Computed values

r2SCAN+U predicts that Fe1 K1 O2 (space group #166) has a volume per atom of 12.5 Å3/atom. In experiments on Fe1 K1 O2 (Pbca), the volume is 15.55 Å³/atom (diffraction). r2SCAN+rVV10 predicts that Cu1 I6 Zr1 (space group #5) has a volume per atom of 38.4 Å3/atom. DFT-r2SCAN gives Bi8 Ni5 Th6 (space group #82) a volume per atom of 24.6 Å3/atom. DFT-r2SCAN predicts that Li3 Ni4 O8 Sn1 (space group #12) has a volume per atom of 9.1 Å3/atom. DFT-r2SCAN gives Ag1 Cs1 F6 Rb1 (space group #8) a volume per atom of 17.8 Å3/atom. r2SCAN+D3 gives RbOH·H₂O (space group #36) a volume per atom of 11.2 Å3/atom. DFT-r2SCAN gives Cl6 Li1 Rb2 Sc1 (space group #225) a volume per atom of 25.7 Å3/atom. r2SCAN+rVV10 gives Br1 Cl1 Ir2 Se2 (space group #10) a volume per atom of 21.5 Å3/atom.